{"formula": "trigonal HfZr2SiC4", "sg": "#156", "case": "under an applied pressure of 5 GPa", "xc": "TASK", "remark": "doubtful", "hole mass (harmonic mean over directions) [m_e]": 1.031}
{"formula": "cubic KSbF6", "sg": "#225", "case": "+1.5% axial strain in the [001] direction", "xc": "PBEsol", "energy relative to the unstrained cell [meV/atom]": 0.179, "uniaxial stress, positive in tension [GPa]": 0.529}
{"formula": "NiCo2CuSn4", "sg": "C2/m", "xc": "r2SCAN", "theoretical band gap [eV]": 0.00}
{"formula": "triclinic C20H16Br2", "sg": "#2", "case": "ε_biax = -1.6% in the (001) plane", "measured": "unstrained C20H16Br2 (P-1): volume = 10.60 Å³/atom (133 K, diffraction)", "xc": "r2SCAN+rVV10", "volume [Å³/atom]": 9.9}
{"formula": "tetragonal Y6In3O2", "sg": "#139", "case": "ε_biax = +2.4% in the (001) plane", "xc": "MACE-MPA-0 (machine-learned potential)", "energy relative to the unstrained cell [meV/atom]": 9.952, "mean in-plane stress, positive in tension [GPa]": 2.622}
{"formula": "trigonal ZrPt4Se8Te2", "sg": "#156", "xc": "PET-OMat-S (machine-learned potential)", "remark": "doubtful: it includes the strain energy of another functional's geometry", "formation energy [eV/atom]": -0.52}
{"formula": "orthorhombic AgCu4CoSn2", "sg": "#25", "case": "ε_biax = -1% in the (010) plane", "xc": "optPBE-vdW", "mean in-plane stress, positive in tension [GPa]": -1.459}
{"formula": "Cd3S2Te", "sg": "Cm", "xc": "GW (G0W0 from PBEsol)", "theoretical band gap [eV]": 1.04}
{"formula": "MgCd3O4", "sg": "Cmmm", "case": "Imma order", "xc": "N12", "energy relative to the Cmmm order [meV/atom]": -0.051}
{"formula": "cubic Sr2ZrTaO6", "sg": "#225", "case": "-1.5% axial strain in the [110] direction", "xc": "LDA", "density of states within about 0.2 eV of the Fermi level [states/eV per atom]": 0.189}
{"formula": "CdS", "sg": "P3m1", "measured": "CdS (α, wurtzite, P63mc): formation enthalpy = -34.5 kcal/mol, or -0.748 eV/atom (298 K)", "xc": "MACE-MPA-0 (machine-learned potential)", "formation energy [eV/atom]": -0.65}
{"formula": "hexagonal SrRhO3", "sg": "#194", "xc": "MS-B86bl", "reflectance at 589 nm [%]": 15.90, "refractive index at 589 nm": 2.321, "extinction coefficient at 589 nm": 0.101, "refractive index at 193 nm": 1.496}
{"formula": "orthorhombic In5N2Sb3", "sg": "#44", "case": "-1.6% axial strain in the [010] direction", "xc": "r2SCAN", "density of states within about 0.2 eV of the Fermi level [states/eV per atom]": 0.218, "energy relative to the unstrained cell [meV/atom]": 1.514, "uniaxial stress, positive in tension [GPa]": -0.919}
{"formula": "Ir3AgCu4", "sg": "Cm", "xc": "HSE06", "density of states within about 0.2 eV of the Fermi level [states/eV per atom]": 0.733}
{"formula": "orthorhombic Be8HfNb3", "sg": "#69", "xc": "PBEsol+SOC", "formation energy [eV/atom]": -0.17}
{"formula": "cubic Y4C3", "sg": "#220", "case": "under an applied pressure of 1.5 GPa", "xc": "HSE06", "onset of strong absorption (10 per μm) [eV]": 1.913, "reflectance at 589 nm [%]": 40.32, "refractive index at 589 nm": 4.343, "extinction coefficient at 589 nm": 0.749, "refractive index at 193 nm": 1.971, "extinction coefficient at 193 nm": 1.697}